Computed values

[AM05] Mo3Al (space group Fm-3m): density of states within about 0.2 eV of the Fermi energy = 0.815 states/eV per atom, Fermi-surface average of v_F = 4.552 10⁵ m/s
[LDA] WC (space group R3m): density of states within about 0.2 eV of the Fermi energy = 0.416 states/eV per atom, Fermi-surface average of v_F = 4.633 10⁵ m/s
[PBEsol] CoAl (space group P-6m2): density of states within about 0.2 eV of the Fermi energy = 0.691 states/eV per atom, Fermi-surface average of v_F = 4.329 10⁵ m/s, spin polarization near the Fermi level = -10.68 %, maximum spin magnetic moment on a single atom = 0.637 μ_B
[PBEsol] HgSbS2 (space group R-3m): density of states within about 0.2 eV of the Fermi energy = 0.510 states/eV per atom, Fermi-surface average of v_F = 6.210 10⁵ m/s
[SCAN] Hf3C2 (space group P63/mmc): density of states within about 0.2 eV of the Fermi energy = 0.245 states/eV per atom
[rev-vdW-DF2+U] Cd2FeClBr5 (space group P3m1): density of states within about 0.2 eV of the Fermi energy = 0.326 states/eV per atom, spin polarization near the Fermi level = -100 %, maximum spin magnetic moment on a single atom = 3.681 μ_B
[PBE] CuSn2 (space group I4/mmm), lattice parameters set to AgSn2 values: density of states within about 0.2 eV of the Fermi energy = 0.406 states/eV per atom, Fermi-surface average of v_F = 8.522 10⁵ m/s
[LDA] PbSnBi2 (space group P3m1), +1.5% (0001) biaxial strain, out-of-plane dimension fixed: density of states within about 0.2 eV of the Fermi energy = 0.289 states/eV per atom
[TPSS] ReTe2 (space group P63/mmc): density of states within about 0.2 eV of the Fermi energy = 0.884 states/eV per atom
[PBEsol] WMoSi2C4 (space group P3m1), (0001) in-plane biaxial strain of -0.5%: density of states within about 0.2 eV of the Fermi energy = 0.404 states/eV per atom, ΔE vs. the undeformed cell = 1.003 meV per atom, mean biaxial stress (tension positive) = -2.183 GPa
[PBE] L21 MnRu2Si, +3% (001) biaxial strain, out-of-plane dimension fixed: density of states within about 0.2 eV of the Fermi energy = 0.610 states/eV per atom, Fermi-surface average of v_F = 2.868 10⁵ m/s, spin polarization near the Fermi level = 94.66 %, maximum spin magnetic moment on a single atom = 2.924 μ_B
[LDA] Mn2AlB2 MAB phase: density of states within about 0.2 eV of the Fermi energy = 0.644 states/eV per atom, spin polarization near the Fermi level = 9.83 %, maximum spin magnetic moment on a single atom = 0.234 μ_B [experimental value: ordered moment 0.71 μB (for Mn, 1.6 K, neutron powder diffraction)]
[PBE] rutile IrO2: density of states within about 0.2 eV of the Fermi energy = 0.481 states/eV per atom
[PBE] RbRu2Ge2 (space group Fddd), (100) in-plane biaxial strain of -1% (remark: doubtful): density of states within about 0.2 eV of the Fermi energy = 0.479 states/eV per atom
[GFN1-xTB (tight binding)] NiTi2S2Se2 (space group Cm) (remark: doubtful: it relaxed to a cell whose proportions differ from the given one's by over 8%): density of states within about 0.2 eV of the Fermi energy = 1.766 states/eV per atom, Voigt–Reuss–Hill shear modulus = 24.01 GPa, Young's modulus (Voigt–Reuss–Hill average) = 63.74 GPa
[r2SCAN] L12 FePt3 (space group Pm-3m) (remark: not the ground state): density of states within about 0.2 eV of the Fermi energy = 0.742 states/eV per atom, Fermi-surface average of v_F = 4.237 10⁵ m/s, spin polarization near the Fermi level = -23.79 %, maximum spin magnetic moment on a single atom = 3.527 μ_B [experimental value: ordered moment 3.3 μB (for Fe, neutron diffraction)]
[PBE] HfZrWMo3 (space group R3m): density of states within about 0.2 eV of the Fermi energy = 0.507 states/eV per atom
[PBEsol] AuCdSn2 (space group P-3m1), (10-10) in-plane biaxial strain of +3%: density of states within about 0.2 eV of the Fermi energy = 0.372 states/eV per atom, ΔE vs. the undeformed cell = 9.629 meV per atom, mean biaxial stress (tension positive) = 2.294 GPa
[PBEsol] FePtNi6 (space group Fm-3m), -4.5% uniaxial strain along [111], other dimensions held: density of states within about 0.2 eV of the Fermi energy = 1.097 states/eV per atom, spin polarization near the Fermi level = -65.08 %, maximum spin magnetic moment on a single atom = 2.918 μ_B, ΔE vs. the undeformed cell = 34.31 meV per atom, axial stress under uniaxial loading (tensile positive) = -22.93 GPa
[r2SCAN] Cd2PCl (space group R-3m): density of states within about 0.2 eV of the Fermi energy = 0.131 states/eV per atom
[LDA] Al5Co2MnPtCu (space group Pm): density of states within about 0.2 eV of the Fermi energy = 0.573 states/eV per atom, spin polarization near the Fermi level = -4.58 %, maximum spin magnetic moment on a single atom = 1.266 μ_B
[r2SCAN] CsCl-type RuSi (space group Pm-3m), at 6 GPa (remark: doubtful): density of states within about 0.2 eV of the Fermi energy = 0.096 states/eV per atom
[LDA] Fe3CoB4 (space group Pm), +2% uniaxial strain along [001]: density of states within about 0.2 eV of the Fermi energy = 0.674 states/eV per atom, spin polarization near the Fermi level = -68.26 %, maximum spin magnetic moment on a single atom = 1.318 μ_B
[r2SCAN] Cu2Si (space group P63/mmc), at 6 GPa: density of states within about 0.2 eV of the Fermi energy = 0.263 states/eV per atom